When Zr8N8Te3Se (space group Imm2, no. 44) is calculated with r²SCAN, the electronic density of states near the Fermi level (within about 0.4 eV) is 0.071 states/eV per atom and the mixing energy relative to Zr2N2Se and Zr2N2Te in the P63/mmc structure is 8.430 meV per atom.
When Pb7S3Se2Te2 (space group P1, no. 1) is calculated with HSE06, the calculated max. energy gap near E_F is 0.919 eV and the calculated gap between the highest occupied and lowest unoccupied levels is 0.919 eV.
When CeAgSi2 (space group Cmcm, no. 63) is calculated with BEEF-vdW, the electronic density of states near the Fermi level (within about 0.2 eV) is 1.437 states/eV per atom, the spin polarization P close to the Fermi level is 60.44 % and the maximum atom-resolved spin moment is 0.633 Bohr magnetons.
When the (010) surface of Li2ZnGeO4 (lithium zinc germanate) (space group Pmn21, no. 31) (11.0 Å slab) is calculated with HISS, the calculated band gap is 6.06 eV.
When the C_i^0 defect in ordered Hf0.75Ti0.25Ir3 (space group P4/mmm, no. 123) (32-atom cell, μ_i = μ_i(pure element)) is calculated with r²SCAN+SOC (remark: doubtful: it includes the strain energy of another functional's geometry), the E_form is 0.36 eV.
When ScFeCo2Sb2 (100) (space group Pmn21, no. 31) (8.3 Å slab) is calculated with PBEsol, the electron work function is 4.22 eV.
When the In_Zn defect in MgZnSi2P4 (space group I-4, no. 82) (substituted fraction x = 1/5) is calculated with r²SCAN+rVV10, the calculated max. energy gap near E_F is 1.498 eV and the calculated gap between the highest occupied and lowest unoccupied levels is 0.000 eV.
When the v_Ba^0 defect (site 1 of 2) in triple perovskite barium cobalt tantalate (30-atom cell, μ_i = μ_i(pure element)) is calculated with HSE06 (remark: doubtful: it includes the strain energy of another functional's geometry), the E_form is 7.65 eV.
When the v_Cd^0 defect (site 1 of 2) in CdO (cadmium oxide) (space group P63mc, no. 186) (supercell of 32 atoms) is calculated with HSE03 (remark: doubtful), the total spin magnetic moment of the cell is 2 Bohr magnetons.
We ran r²SCAN on LaFeSi (space group P4/nmm) and found that its electronic density of states near the Fermi level (within about 0.4 eV) is 0.827 states/eV per atom.
When Sc3As2S (space group Immm, no. 71) is calculated with MS-PBEl, the electronic density of states near the Fermi level (within about 0.2 eV) is 0.280 states/eV per atom.
We ran PBEsol on K2AsOF5 (space group I4mm, no. 107) and found that its static k value is 6.0.
When the Ag_Au defect in ScAuSnS2Se (space group Cmcm, no. 63) (substituted fraction x = 1/6) is calculated with HSE06 (remark: doubtful: it includes the strain energy of another functional's geometry), the substitution energy E_sub is -0.02 eV.
When InAl2Sb3 (space group Cc, no. 9) is calculated with HSE06, the calculated smallest direct gap is 1.583 eV.
We ran MACE-MPA-0 (machine-learned potential) on La4Sn2O (100) (space group I4/mmm, no. 139) (4.8 Å slab) and found that its E_surf is 0.66 J/m².
We ran CAM-B3LYP on the Hg_Tl defect (site 1 of 2) in CsRbTl2I4 (space group P2/m, no. 10) (substituted fraction x = 1/8) (remark: doubtful) and found that its calculated max. energy gap near E_F is 3.318 eV.
When PdAuAg6 (space group P-6m2, no. 187) is calculated with HISS, the electronic density of states near the Fermi level (within about 0.4 eV) is 0.205 states/eV per atom.
We ran HSE06 on SrNi2F6 (11-20) (space group P-31m, no. 162) (7.8 Å slab) and found that its CBM depth below vacuum is 2.87 eV.
We ran HSE06 on MoRh4Pt4 (100) (space group I4/mmm, no. 139) (16.3 Å slab) and found that its calculated band gap is 0.00 eV.
We ran PBEsol on SrRu2O6 (11-20) (space group P-31m, no. 162) (5.2 Å slab) and found that its CBM depth below vacuum is 4.72 eV.
We ran r²SCAN on the Ag_Pd^0 defect in SrPdAg4 (space group F-43m, no. 216) (supercell of 24 atoms) and found that its electronic density of states near the Fermi level (within about 0.4 eV) is 0.283 states/eV per atom.
We ran HISS on Sr3Fe3Si2NbO14 (space group P321, no. 150) (remark: not the ground state) and found that its calculated max. energy gap near E_F is 4.651 eV, its calculated gap between the highest occupied and lowest unoccupied levels is 4.651 eV and its maximum atom-resolved spin moment is 4.078 Bohr magnetons. In the lab, it shows an ordered moment of 3.87 μB (for Fe, 1.8 K, neutron powder diffraction).
We ran r²SCAN on Sr substituting for Rb in Rb2AsH (space group Cmcm) (1 in 16) and found that its unit cell dimension a is 8.479 Å, its b is 7.978 Å, its cell length c is 8.471 Å, its average distance from the dopant site to its 2 nearest neighbors is 3.076 Å and its atomic volume change ΔΩ/Ω_0 is -0.971 %.
When the v_S^0 defect (site 5 of 5) in Mo3ReS5Se3 (space group Cm, no. 8) (24-atom cell, μ_i = μ_i(pure element)) is calculated with r²SCAN+rVV10, the E_form is 3.36 eV.
We ran MVS on ZnSeF (100) (space group C2, no. 5) (17.0 Å slab) and found that its CBM depth below vacuum is 4.21 eV.
We ran HSE06 on La2Mn2CGe2 (010) (space group C2/m, no. 12) (10.2 Å slab) (remark: doubtful) and found that its electron work function is 3.47 eV.
We ran r²SCAN+rVV10 on the (11-20) surface of MgPb4S2Se3 (space group R3m) (6.2 Å film) (remark: doubtful: the cells may differ in a second way, such as a distortion that only some of them made, so their differences needn't come from the stated change) and found that its calculated band gap is 0.70 eV.
We ran PET-OMat-S (machine-learned potential) on CoAuCuSn3 (space group P-3m1, no. 164) and found that its ΔH_f is -0.09 eV atom⁻¹.
We ran PBEsol+DMFT on the Fe_Mn defect in YMnGe (space group Pnma, no. 62) (substituted fraction x = 1/8) and found that its largest paramagnetic-state d-shell local moment at long times is 3.117 Bohr magnetons and its largest equal-time local magnetic moment of any d shell is 3.366 Bohr magnetons.
We ran LDA on La6Sb5Se (space group C2/m, no. 12) (remark: doubtful) and found that its electronic density of states near the Fermi level (within about 0.4 eV) is 0.245 states/eV per atom.
We ran r²SCAN on S substituting for O (3-fold site) in NaRuBi2O6 (space group R3) (1 in 18) and found that its unit cell dimension a is 5.703 Å, its cell length c is 14.93 Å, its average distance from the dopant atom to the nearest neighboring atom is 2.296 Å and its atomic volume change ΔΩ/Ω_0 is 3.954 %.
When Ni3Fe (11-20) (space group R-3m, no. 166) (6.2 Å slab) is calculated with PET-OMat-S (machine-learned potential), the E_surf is 2.38 J/m².